DFT results

| Crystal | Symmetry | Case | Functional | Result | experiment |
|---|---|---|---|---|---|
| Co3MnTe2Se2 | Cmm2 | - | PBEsol | electronic density of states near the Fermi level (within about 0.2 eV) 0.740 states/eV per atom; spin polarization P close to the Fermi level 13.35 %; shear modulus (VRH average) 19.35 GPa; isotropic Young's modulus in the Voigt–Reuss–Hill (VRH) scheme 52.46 GPa; largest on-site spin moment 1.847 Bohr magnetons; Voigt-Reuss-Hill Poisson ratio ν_VRH 0.356 | - |
| Co3Mn | P6_3/mmc | -2% biaxial strain in the (0001) plane | r2SCAN-L | electronic density of states near the Fermi level (within about 0.2 eV) 1.272 states/eV per atom; spin polarization P close to the Fermi level 59.81 %; largest on-site spin moment 1.626 Bohr magnetons | unstrained Co0.75Mn0.25 (alloy, Fm-3m): ordered moment 0.6 μB (for Co, average moment) |
| PdV2Ta6 | Immm | +1.5% uniaxial strain along [010] | PBEsol | electronic density of states near the Fermi level (within about 0.2 eV) 0.901 states/eV per atom; energy difference ΔE with respect to the unstrained lattice 2.317 meV/atom; stress along the uniaxial loading direction (positive for tension) 2.801 GPa | - |
| FeTe | P6_3/mmc | - | SCAN | electronic density of states near the Fermi level (within about 0.2 eV) 0.870 states/eV per atom; average band velocity magnitude at EF 3.661 10⁵ m/s; spin polarization P close to the Fermi level -44.47 %; largest on-site spin moment 2.708 Bohr magnetons | FeTe (P4/nmm): ordered moment 2 μB (for Fe, approximate value, slight excess Fe, neutron diffraction) |
| ZnV2O | Cmcm | on the lattice of Ti2ZnO | N12 | electronic density of states near the Fermi level (within about 0.2 eV) 0.736 states/eV per atom | - |
| Cu4AgPt2Ru | R-3m | +1.5% biaxial strain in the (11-20) plane | TM | electronic density of states near the Fermi level (within about 0.2 eV) 0.628 states/eV per atom; spin polarization P close to the Fermi level -39.58 %; largest on-site spin moment 1.479 Bohr magnetons | - |
| CrB-type ScSi | Cmcm | at 2 GPa | HSE06 | electronic density of states near the Fermi level (within about 0.2 eV) 0.374 states/eV per atom; average band velocity magnitude at EF 6.199 10⁵ m/s | - |
| Au2IrMg3 | P4/mmm | - | LAK | electronic density of states near the Fermi level (within about 0.2 eV) 0.257 states/eV per atom | - |
| TiZrHfTe6 | Cm | +2% uniaxial strain along [010] | HSE06+D3(BJ) | electronic density of states near the Fermi level (within about 0.2 eV) 0.155 states/eV per atom | - |
| Pt2ZrSSe5 | P3m1 | - | rev-vdW-DF2 | electronic density of states near the Fermi level (within about 0.2 eV) 0.119 states/eV per atom | - |
| SnTaHfTe6 | P3m1 | +1% uniaxial strain along [11-20] | HSE06+D3(BJ) | electronic density of states near the Fermi level (within about 0.2 eV) 0.258 states/eV per atom | - |
| Cu4BaSb2 | R-3m | - | HSE06 | electronic density of states near the Fermi level (within about 0.2 eV) 0.204 states/eV per atom | - |
| Sn3GaPt2Ca2 | Cm | at 0.5 GPa | v2-sregTM | electronic density of states near the Fermi level (within about 0.2 eV) 0.316 states/eV per atom | - |
| BiHfMg2O6 | R3 | +2.4% biaxial strain in the (0001) plane | r2SCAN | electronic density of states near the Fermi level (within about 0.2 eV) 0.486 states/eV per atom; mean in-plane stress (negative in compression) 7.057 GPa | - |
| Ga5CoY | P4/mmm | +2.25% biaxial strain in the (001) plane | r2SCAN | electronic density of states near the Fermi level (within about 0.2 eV) 0.266 states/eV per atom; energy difference ΔE with respect to the unstrained lattice 9.242 meV/atom; mean in-plane stress (negative in compression) 3.988 GPa | - |
| Al5Ni2PtCo2 | P4mm | - | LDA | electronic density of states near the Fermi level (within about 0.2 eV) 0.515 states/eV per atom | - |